DFT results

[r2SCAN] B2 YRh in Pm-3m: electrical resistivity at 300 K = 5.9 μΩ·cm
[r2SCAN] WTa in No. 11: electrical resistivity at 300 K = 8.4 μΩ·cm
[r2SCAN] V2H in I41/amd: electrical resistivity at 300 K = 26.0 μΩ·cm
[r2SCAN] Zr4GaC2 in Cmcm: electrical resistivity at 300 K = 38.0 μΩ·cm
[r2SCAN] AlSc3O in No. 221: electrical resistivity at 300 K = 31.0 μΩ·cm
[PBEsol with spin–orbit coupling] ZrSi2-type HfGe2: electrical resistivity at 300 K = 31.0 μΩ·cm [expt.: resistivity 58.7 μΩ cm]
[r2SCAN] ZnRu3Y4 in No. 123: electrical resistivity at 300 K = 13.0 μΩ·cm
[r2SCAN] Zn2YbSb2 in No. 164: electrical resistivity at 300 K = 63.0 μΩ·cm
[r2SCAN] Al3Cu2PtZr3 in No. 189: electrical resistivity at 300 K = 48.0 μΩ·cm
[r2SCAN] AgCu4Zr in No. 216: electrical resistivity at 300 K = 31.0 μΩ·cm
[PBEsol with spin–orbit coupling] L12 InPt3 in No. 221: electrical resistivity at 300 K = 30.0 μΩ·cm
[PBEsol] Rh3GdC in No. 221: electrical resistivity at 300 K = 22.0 μΩ·cm [expt.: resistivity 180 μΩ cm (polycrystal, 295 K)]